With DFT (LDA), we obtain for rhombohedral CsBiSSe in No. 160 (+1.6% equibiaxial strain in (0001)) a volume of 31.0 Å^3/atom.
Calculations on monoclinic Rb2K2AgAuAs2 in No. 6 with PET-MAD-S 1.6 (machine-learned potential) yield a volume of 31.3 Å^3/atom.
Calculations on monoclinic Se2S in No. 5 with HSE06+D3 (remark: doubtful: it relaxed to a cell whose proportions differ from the given one's by over 8%) yield a volume of 29.3 Å^3/atom.
With DFT (PBEsol), we obtain for hexagonal soda ash (Na2CO3) in No. 194 (-1% equibiaxial strain in (0001)) a volume of 12.1 Å^3/atom. As measured, unstrained Na2CO3 (C2/m) has a volume of 11.52 Å³/atom (diffraction).
With DFT (PBEsol), we obtain for hexagonal Y3FeIn5 in No. 189 (remark: not the ground state) a volume of 23.0 Å^3/atom.
With PET-OMat-S (machine-learned potential), we obtain for monoclinic Co3Ni4Pt in No. 10 a volume of 11.5 Å^3/atom.
Calculations on tetragonal IrPtNi2Al4 in No. 107 (uniaxial [110] strain of -1.5%) with DFT (PBEsol) yield a volume of 12.9 Å^3/atom.
Calculations on W6Ni7 in R-3m (+1.5% biaxial strain in the (0001) plane) with DFT (r2SCAN) yield a volume of 13.0 Å^3/atom.
Calculations on Ru3Co3Ni in I4mm (-3% biaxial strain in the (001) plane) with DFT (r2SCAN) (remark: doubtful) yield a volume of 12.0 Å^3/atom.
With DFT (PBEsol), we obtain for tetragonal TaMo3Ru10Co2 in No. 139 (at a pressure of 2.5 GPa) a volume of 13.4 Å^3/atom.
Calculations on Gd2Sn2O7 in C2/m with DFT (PBEsol) yield a volume of 16.4 Å^3/atom.
With DFT (r2SCAN), we obtain for rhombohedral Ti4WC4N in No. 166 a volume of 10.0 Å^3/atom.
With DFT (PBEsol), we obtain for orthorhombic Ba2MgBi2 in No. 36 (uniaxial [010] strain of -1.6%) a volume of 38.7 Å^3/atom.
With PET-OMat-S (machine-learned potential), we obtain for cubic VCo3 in No. 221 (+1.6% equibiaxial strain in (001)) a volume of 11.0 Å^3/atom. Measurements on unstrained VCo3 (P6/mmm) find a volume of 11.21 Å³/atom (diffraction).
Calculations on tetragonal HfTiNi2Cu2In2 in No. 82 with BEEF-vdW yield a volume of 16.3 Å^3/atom.
With DFT (r2SCAN), we obtain for monoclinic MgNbVO6 in No. 8 a volume of 11.7 Å^3/atom.